Q: What does DFT (r2SCAN) give for NbOF [P2_1/c, no. 14] (spin polarisation off)?
A: The volume is 13.0 Å³/atom.

Task: estimate the DFT (r2SCAN) result for TaPt2B [P4/nmm, no. 129].
Answer: volume 13.8 Å³/atom

Q: What does DFT (r2SCAN) give for GaNbO3 [P2_1/c, no. 14]?
A: The volume is 12.2 Å³/atom.

Task: estimate the r2SCAN+rVV10 result for Nb9O21(AsO4) [I-4, no. 82].
Answer: volume 13.4 Å³/atom

Task: estimate the DFT (r2SCAN) result for NiPdSi [Pnma, no. 62].
Answer: volume 12.4 Å³/atom

Task: estimate the r2SCAN+rVV10 result for Ga3MoO6 [P-3m1].
Answer: volume 10.5 Å³/atom

Q: What does DFT (r2SCAN) give for Rh4As3 [Pnma, no. 62]?
A: The volume is 15.5 Å³/atom.

Q: What does DFT (r2SCAN) give for LiAg2F6 [C2/c, no. 15]?
A: The volume is 12.7 Å³/atom.

Q: What does r2SCAN+U+rVV10 give for Co2HfSnO6 [P3]?
A: The volume is 11.3 Å³/atom.

Task: estimate the r2SCAN+rVV10 result for SbB3O6 [C2, no. 5] (spin polarisation off).
Answer: volume 10.7 Å³/atom

Task: estimate the DFT (r2SCAN) result for SrInRuO5 [C2/m].
Answer: volume 13.0 Å³/atom

Q: What does DFT (r2SCAN) give for Sc2Mn3Al2B3 [C2/m, no. 12]?
A: The volume is 13.3 Å³/atom.

Task: estimate the DFT (r2SCAN) result for Ce2Fe6Be11 [R-3m].
Answer: volume 11.2 Å³/atom

Q: What does r2SCAN+U give for Mg3NiFe2Sc2Mo4O16 [P2/m]?
A: The volume is 11.6 Å³/atom.

Task: estimate the DFT (r2SCAN) result for Al2TaO5 [P21/c] (no spin).
Answer: volume 10.0 Å³/atom

Q: What does r2SCAN+rVV10 give for Li2BeSiO4 (lithium beryllium silicate) [I-4, no. 82]?
A: The volume is 8.7 Å³/atom.
Experimentally, Li2BeSiO4 (Pc) has a volume of 8.88 Å³/atom (diffraction).

Task: estimate the DFT (r2SCAN) result for Ti2TaN2 [R-3m].
Answer: volume 11.7 Å³/atom

Q: What does DFT (r2SCAN) give for chalcopyrite CGSe?
A: The volume is 21.8 Å³/atom.
In experiments on CuGaSe2 (I-42d), the volume is 21.76 Å³/atom (293 K, diffraction).

Task: estimate the DFT (r2SCAN) result for V4Si [C2/c, no. 15].
Answer: volume 12.9 Å³/atom

Q: What does r2SCAN+rVV10 give for LaMg2MnGaP4 [P2_1/m, no. 11]?
A: The volume is 22.6 Å³/atom.

Task: estimate the DFT (r2SCAN) result for Cu3RuO4 [P-1, no. 2].
Answer: volume 11.5 Å³/atom

Q: What does r2SCAN+U give for Ni2PtO4 [Imma, no. 74]?
A: The volume is 11.0 Å³/atom.

Q: What does DFT (r2SCAN) give for MnPd2Pt2 [C2/m, no. 12]?
A: The volume is 15.0 Å³/atom.

Task: estimate the DFT (r2SCAN) result for LaTiAg6 [Pmm2, no. 25].
Answer: volume 19.9 Å³/atom